{"compound": "tantalum molybdenum boride Ta2MoB6", "space_group": "R-3m, #166", "method": "PBE", "remark": "doubtful: the cell and its end members may not have kept one structure", "energy of mixing from TaB2 and MoB2 in the P6/mmm structure [meV/atom]": 4.938}
{"compound": "H-phase Ti2AlN", "method": "r2SCAN", "volume [Å³/atom]": 13.1}
{"compound": "rutile SnO2", "method": "PBEsol", "elastic constant C13 [GPa]": 142.9, "elastic constant C33 [GPa]": 402.6, "elastic constant C44 [GPa]": 88.78, "Poisson's ratio (Hill average)": 0.302, "observed": "C13 = 155.5 GPa (single crystal), C33 = 449 GPa (single crystal, ultrasonic pulse superposition), C44 = 103.7 GPa (single crystal), Poisson's ratio = 0.29 (298 K)"}
{"compound": "tetragonal SiS2", "method": "HSE06@PBE", "calculated smallest direct gap [eV]": 4.095}
{"compound": "vanadium tantalum niobium carbide VTaNb2C4", "space_group": "I-4m2, #119", "method": "PET-OMAD-S (machine-learned potential)", "shear modulus (Hill average) [GPa]": 150.2, "Young's modulus (Hill average) [GPa]": 384.0, "elastic constant C11 [GPa]": 584.9, "elastic constant C12 [GPa]": 142.9, "elastic constant C13 [GPa]": 137.4, "elastic constant C33 [GPa]": 588.9}
{"compound": "gallium phosphide GaP", "method": "SCAN", "mean electron effective mass [m_e]": 0.31, "observed": "electron mass = 0.25 m_e (n-type, cyclotron mass, B along [100], pulsed-field cyclotron resonance)"}
{"compound": "cadmium telluride CdTe", "system": "+2% biaxial strain in the (001) plane", "method": "HSE06@PBE", "calculated smallest direct gap [eV]": 1.313, "observed": "unstrained CdTe (cubic, F-43m): band gap = 1.45 eV"}
{"compound": "ScInN2", "space_group": "P3m1", "method": "PBEsol", "lowest optical phonon at the zone centre (negative if imaginary) [cm⁻¹]": 121.9, "mean electronic relative permittivity": 6.910, "long-wavelength refractive index (mean over directions)": 2.629}
{"compound": "tantalum tungsten nitride TaWN", "space_group": "P3m1, #156", "method": "PBE", "formation energy [eV/atom]": -0.32}
{"compound": "rocksaline MgMoN2", "method": "PBE", "calculated smallest direct gap [eV]": 1.663}
{"compound": "zinc-blende MgSe", "space_group": "F-43m, #216", "method": "PBE", "energy relative to the rocksalt structure [meV/atom]": -14.56}
{"compound": "titanium niobium hydride Ti3NbH8", "space_group": "Pm-3m, #221", "method": "PBE", "remark": "doubtful: it includes the strain energy of another functional's geometry", "energy of mixing from TiH2 and NbH2 in the Fm-3m structure [meV/atom]": 0.849}
{"compound": "HfVCSi", "space_group": "P4/mmm, #123", "system": "on the lattice of HfZrCSi", "method": "PET-OMat-S (machine-learned potential)", "lowest optical phonon at the zone centre (negative if imaginary) [cm⁻¹]": -284.3}
{"compound": "AlBN2", "space_group": "R3m, #160", "system": "-1% biaxial strain in the (11-20) plane", "method": "PET-OMAD-S (machine-learned potential)", "volume [Å³/atom]": 8.1}
{"compound": "potassium yttrium sulfide KYS2", "space_group": "R-3m, #166", "system": "+1.5% biaxial strain in the (0001) plane", "method": "PBEsol", "shear modulus (Hill average) [GPa]": 29.19, "Young's modulus (Hill average) [GPa]": 71.59, "elastic constant C11 [GPa]": 91.51, "elastic constant C12 [GPa]": 22.82, "elastic constant C13 [GPa]": 23.85}
{"compound": "Hf2CO", "space_group": "P-3m1, #164", "method": "PBEsol", "resistivity times mean free path, ρλ (in the basal plane) [10⁻¹⁶ Ω m²]": 28.88, "resistivity times mean free path, ρλ (along c) [10⁻¹⁶ Ω m²]": 12.12, "Poisson's ratio (Hill average)": 0.255, "longitudinal speed of sound in a polycrystal [km/s]": 5.446, "transverse speed of sound in a polycrystal [km/s]": 3.122, "elastic Debye temperature [K]": 451.6}